At the r2SCAN+rVV10 level, the Sb_Te defect (site 4 of 4) in Mo3ReTe8 in Pmm2 (dopant: Sb, 12.5%) shows a N(E) within ~0.4 eV of E_F of 0.459 states/eV per atom.

According to SevenNet-0 (machine-learned potential), the (110) surface of Ru2Co3Si5 in P4/mmm (4.1 Å film) has a surface energy per unit area of 1.0 J/m^2.

According to r2SCAN+rVV10, the (100) facet of ordered Hf0.75Zr0.25N in Imm2 (6.3 Å thick) (remark: doubtful: it includes the strain energy of another functional's geometry) has a surface energy per unit area of 2.9 J/m^2.

At the DFT-PBE level, the Bi_Mn defect in manganese sulfide in R-3m (substituted fraction x = 1/14) shows a net μ_spin per cell of 4 Bohr magnetons and a highest spin magnetic moment among all atomic sites of 4.057 Bohr magnetons.

At the DFT (LDA) level, the (11-20) facet of ordered Hf0.5Zr0.5N in P-6m2 (6.2 Å thick) shows a surface energy per unit area of 3.0 J/m^2.

At the DFT-PBEsol level, a (111) film of MgAg3 (about 7 Å thick, with Pb for the outermost Mg) shows an avg. NN distance r_NN of 2.868 angstrom, a thickness excluding van der Waals radii of 5.895 angstrom and a nearest-neighbour distance from a substitution site to the rest of the slab of 2.953 angstrom.

According to PET-OMat-S (machine-learned potential), a neutral Te vacancy (site 4 of 4) in Mg2Zn3SeTe4 in Cm (30-atom cell, from the pure elements) has an energy of formation of 3.1 eV.

At the DFT-PBEsol level, the H_i^{×} defect in hexagonal gadolinium oxide (30-atom simulation cell, O-rich chemical potentials) shows an energy of formation of 1.9 eV.

At the PET-OMat-S (machine-learned potential) level, the (110) facet of cubic sodium bismuthide (8.1 Å thick) shows a surface energy per unit area of 0.3 J/m^2.

According to r2SCAN+D3(BJ), a 2D sheet of vanadium diselenide in P-3m1 (2-layer stack) has a WF of 5.2 eV. Experiment gives VSe2 (P-3m1) a work function of 5 eV (film, 1 layer, 300 K, synchrotron photoemission).

At the DFT-PBE level, a sheet of β-MgCl2 in P-3m1 (3 layers) shows a calculated band gap E_g of 5.8 eV. As measured, bulk MgCl2 (R-3m) has a band gap of 9.2 eV.

At the DFT (LDA) level, Bi substituting for Sn (site 2 of 2) in Sn2Si3Ge5 in Cm (1 in 6) (remark: doubtful: it includes the strain energy of another functional's geometry) shows a substitutional energy of 1.0 eV.

According to DFT-PBEsol, the P_S defect in LiScS2 in R-3m (substituted fraction x = 1/26) (remark: doubtful: the moment doesn't fit the electron count, so bands are partly filled on this k-mesh) has a net μ_spin per cell of 0.819 Bohr magnetons and a highest spin magnetic moment among all atomic sites of 0.182 Bohr magnetons.

According to DFT-PBE, the (100) surface of PtNiGe2 in Pmn21 (5.4 Å film) has a N(E) within ~0.4 eV of E_F of 0.528 states/eV per atom.

According to DFT-PBEsol, Cu2SnBi in P-6m2 has a N(E) within ~0.2 eV of E_F of 0.403 states/eV per atom, a polycrystalline shear modulus in the Voigt-Reuss-Hill approximation of 34.25 GPa, an E_Hill of 90.85 GPa, a C11 of 125.1 GPa, a C12 of 75.21 GPa and a C13 of 59.82 GPa.

At the DFT-PBE level, the (111) facet of L12 PtNi3 (6.3 Å thick) shows a surface energy per unit area of 1.8 J/m^2.

At the HSE06@PBE level, the (110) facet of boron nitride in F-43m (6.4 Å thick) shows a calculated band gap E_g of 3.7 eV. In the lab, bulk BN (cubic (zincblende), F-43m) shows a band gap of 6.0 eV (indirect).

At the DFT (LDA) level, the Si_Hf^{×} defect in HfSiC2 in R3m (cell size N_atoms = 28) shows a calculated widest DOS gap near the Fermi level E_F of 1.239 eV and a calculated energy separation between the highest filled and lowest empty states of 1.239 eV.

At the PBE+D3(BJ) level, a (110) film of GaBi (about 11 Å thick) (remark: doubtful) shows a N(E) within ~0.2 eV of E_F of 0.040 states/eV per atom.

At the DFT (LDA) level, a 2D sheet of ordered MoS1.5Se0.5 in P21/m (2-layer stack) shows an IP of 5.3 eV.

According to LAK, P substituting for As in Al2AsSb in P3m1 (1 in 9) (remark: doubtful: it includes the strain energy of another functional's geometry) has a substitutional energy of -0.1 eV.

According to hybrid DFT (HSE06), the (110) facet of rock-salt sodium bromide in Fm-3m (6.3 Å thick) has a calculated lowest direct bandgap of 4.583 eV. Measurements on bulk NaBr (Fm-3m) find a band gap of 7.4 eV.

According to PET-OMat-S (machine-learned potential), the (11-20) surface of Sc3AlN4 in R-3m (6.2 Å film) has a surface energy per unit area of 2.3 J/m^2.

According to PBE+D3(BJ), vanadium on the titanium site in Hf2TiS6 in P-1 (substituted fraction x = 1/4) has a lattice parameter along the a axis of 3.517 angstrom, a b-axis length of 5.678 angstrom, a c-axis length of 9.286 angstrom, an average bond length at the dopant site (6 nearest neighbors) of 2.401 angstrom and a relative change in mean atomic volume of -0.823 %.